{"compound": "1T-TaS2", "expt.": "TaS2 (hexagonal): formation enthalpy -354 kJ/mol (298 K)", "method": "rev-vdW-DF2", "ΔE_f [eV/atom]": -1.11}
{"compound": "Sr3PtAs2", "space_group": "R-3c", "method": "HSE06", "theoretical band gap [eV]": 1.86}
{"compound": "InPb3Bi", "space_group": "Cm", "method": "PBEsol", "logarithmically averaged phonon energy ħω_log including SOC [meV]": 4.4, "λ_L (clean limit, with SOC) [nm]": 50, "ξ_clean (incl. spin-orbit coupling) [nm]": 56, "superconducting gap anisotropy on the Fermi surface including spin-orbit coupling [%]": 19, "λ × mean-squared phonon energy with spin-orbit interaction [meV²]": 48}
{"compound": "HfSnSe3", "space_group": "Pnma", "system": "temperature: 300", "method": "Boltzmann equation in r2SCAN+rVV10", "isotropic average of the lattice thermal conductivity tensor at 300 K (Boltzmann transport, r2SCAN meta-GGA) [W/m-K]": 1.76, "smallest principal value of the lattice thermal conductivity tensor at 300 K from the Boltzmann transport equation with r²SCAN [W/m-K]": 0.59, "ratio of maximum to minimum directional lattice thermal conductivity at 300 K from the Boltzmann transport equation with the r2SCAN functional": 6.59, "mean fractional phonon linewidth at T = 300 K from r²SCAN Boltzmann transport calculations [%]": 2.61, "wave-like tunneling fraction of the lattice thermal conductivity at 300 K from the Boltzmann transport equation with r2SCAN [%]": 5.70}
{"compound": "brannerite-type ZnV2O6", "expt.": "ZnV2O6 (C2): volume 11.07 Å³/atom (diffraction)", "method": "r2SCANh", "volume per atom [Å3/atom]": 11.2}
{"compound": "Ag2BeGeTe4", "space_group": "I-4", "method": "r2SCAN+rVV10", "magnetic moment [μB/atom]": 0.00}
{"compound": "PbS", "space_group": "Cmcm", "method": "optB86b-vdW", "magnetic moment [μB/atom]": 0.00}
{"compound": "Ta2OsIrSnSb", "space_group": "R3m", "system": "temperature: 300", "method": "Boltzmann equation in PET-MAD, on a structure that the potential relaxed and DFT didn't", "wave-like tunneling fraction of κ_L at 300 K from the Boltzmann transport equation with a machine learning potential [%]": 0.50, "Γ_4ph/Γ_total of heat-carrying modes (300 K, BTE, ML potential) [%]": 3.4, "phonon MFP at 50% of cumulative κ_L at 300 K from the Boltzmann transport equation with an MLIP [nm]": 64.2, "a-axis lattice thermal conductivity at 300 K (BTE, machine-learned potential) [W/m-K]": 15.28, "b-axis lattice thermal conductivity at 300 K (machine-learned interatomic potential, phonon BTE) [W/m-K]": 15.28, "c-axis phonon thermal conductivity κ_ph at T = 300 K (Boltzmann transport equation, MLFF) [W/m-K]": 14.94}
{"compound": "PbBi6O12", "space_group": "P-1", "method": "r2SCAN", "volume per atom [Å3/atom]": 16.0}
{"compound": "BaPbHf2S6", "space_group": "Pmn21", "method": "HSEsol", "clamped-ion dielectric permittivity ε(∞)": 8.44, "lowest optical phonon frequency at Γ [cm-1]": 37, "maximum phonon frequency ω_max at Γ (with NAC) [cm-1]": 434}
{"compound": "Dy2IrAg", "space_group": "Fm-3m", "method": "phonons alone in r2SCAN, at 300 K", "mean free path of conduction electrons at 300 K with the r2SCAN meta-GGA [nm]": 8.8}
{"compound": "orthorhombic IrSi", "method": "r2SCAN, with independent particles", "extinction coefficient κ of the film at a wavelength of 193 nm": 2.11, "film n at 193 nm": 2.78, "thickness for OD 3 at 193 nm [nm]": 48}
{"compound": "Mn2Al15C8", "space_group": "P2/c", "method": "r2SCAN", "largest atom-resolved magnetic moment [μB]": 3.13, "magnetisation μ_0M [T]": 0.00, "Fermi-level spin polarization magnitude [%]": 0.00, "energy change from FM to the most stable non-FM ordering [meV per magnetic atom]": -62}
{"compound": "NaLuF4", "space_group": "C2/m", "method": "r2SCAN", "magnetic moment [μB/atom]": 0.00}
{"compound": "BaSnF6", "space_group": "R-3", "method": "r2SCAN", "electronic dielectric permittivity ε_el (r2SCAN meta-GGA)": 2.33}
{"compound": "AcGaO3", "space_group": "R-3c", "method": "r2SCANh", "ΔE_f [eV/atom]": -3.00}
{"compound": "U2Mo2C3", "space_group": "C2/m", "system": "wavelength: 633, thickness: 10", "method": "PBEsol", "lowest plasma energy ħω_p over all polarisations [eV]": 1.93, "intermediate principal plasma energy normalized to the largest": 0.89, "reflectance at 633 nm [%]": 56, "Q_LSP (−ε′/ε″) at 633 nm": 0.00, "CIE L*": 79, "CIE a*": 0.00}
{"compound": "(20-25)-oriented NaIO3 surface", "space_group": "R3c", "method": "r2SCAN", "remark": "perhaps lowered by a distortion", "E_surf [J/m²]": 0.41}
{"compound": "(111)-oriented Sc3MgC surface", "space_group": "Pm-3m", "method": "LDA", "E_surf [J/m²]": 1.69}
{"compound": "CrMo7Te16", "space_group": "P-6m2", "method": "r2SCAN+rVV10", "bulk modulus K [GPa]": 37}
{"compound": "BaB6O10", "space_group": "P21", "method": "r2SCAN with the gap of HSE06, with independent particles", "maximum principal long-wavelength index of refraction": 1.73, "single-oscillator energy E_0 [eV]": 15.4}
{"compound": "BaSrMg4BiAs3", "space_group": "C2/m", "method": "r2SCAN", "volume per atom [Å3/atom]": 27.8}
{"compound": "Ca3ThGe4", "space_group": "Pmm2", "method": "r2SCAN", "density [g cm⁻³]": 5.39, "formation energy ΔE_cp relative to the most competing phases [meV per atom]": 71, "atomization energy per atom [eV/atom]": 4.19, "N(E_F) [per eV per atom]": 0.43}
{"compound": "GeSi2N4", "space_group": "Fd-3m", "system": "temperature: 300", "method": "Boltzmann equation in PET-MAD, on a structure that the potential relaxed and DFT didn't", "wave-like tunneling fraction of κ_L at 300 K from the Boltzmann transport equation with a machine learning potential [%]": 2.25, "Γ_4ph/Γ_total of heat-carrying modes (300 K, BTE, ML potential) [%]": 1.2, "phonon MFP at 50% of cumulative κ_L at 300 K from the Boltzmann transport equation with an MLIP [nm]": 213.9, "a-axis lattice thermal conductivity at 300 K (BTE, machine-learned potential) [W/m-K]": 79.03, "b-axis lattice thermal conductivity at 300 K (machine-learned interatomic potential, phonon BTE) [W/m-K]": 79.03, "c-axis phonon thermal conductivity κ_ph at T = 300 K (Boltzmann transport equation, MLFF) [W/m-K]": 79.03}
{"compound": "Ca3Co2O6", "space_group": "R-3c", "expt.": "bulk modulus 154 GPa (powder, 295 K, synchrotron XRD in a diamond anvil cell to 32 GPa)", "method": "r2SCAN", "bulk modulus K [GPa]": 146}
{"compound": "BONH2", "space_group": "P21/c", "method": "r2SCAN", "magnetic moment [μB/atom]": 0.00}
{"compound": "TiNbN2", "space_group": "P4/mmm", "method": "r2SCAN", "bulk modulus K [GPa]": 312}
{"compound": "Ag2In2TeSe3", "space_group": "C2", "method": "HSE06", "theoretical band gap [eV]": 0.93}
{"compound": "Ba3LaZr2Ti2N8", "space_group": "C2/m", "method": "r2SCAN+rVV10", "density [g cm⁻³]": 5.96, "formation energy ΔE_cp relative to the most competing phases [meV per atom]": 46, "atomization energy per atom [eV/atom]": 6.05, "N(E_F) [per eV per atom]": 0.26}
{"compound": "Lu3ZrN4", "space_group": "Pm-3m", "method": "G0W0 from r2SCAN", "remark": "a lower bound", "G0W0 hole lifetime at 2 eV [fs]": 32.9, "hole λ_inel (2 eV, G₀W₀) [nm]": 14.7}
{"compound": "Be4AlAsSe4", "space_group": "I-4", "system": "temperature: 300, grain: 20", "method": "r2SCAN", "lattice contribution to the thermal conductivity at 300 K, maximized over direction (Boltzmann equation, r2SCAN functional) [W/m-K]": 42.08, "average lattice thermal conductivity κ_L at 300 K without isotope scattering (Boltzmann transport equation, r2SCAN) [W/m-K]": 49.84, "4-phonon to total scattering rate ratio for heat-carrying modes (phonon BTE, r2SCAN, 300 K) [%]": 6.1, "Λ at κ_cum/κ_L = 0.5 (r2SCAN phonon BTE, 300 K) [nm]": 139.7, "phononic thermal conductivity κ_ph parallel to the crystallographic a axis at 300 K from the BTE at the r2SCAN level [W/m-K]": 39.85, "lattice thermal conductivity along the b axis at 300 K (BTE, r2SCAN) [W/m-K]": 39.85}
{"compound": "Sc3VO", "space_group": "P4/mmm", "method": "r2SCAN", "bulk modulus K [GPa]": 97}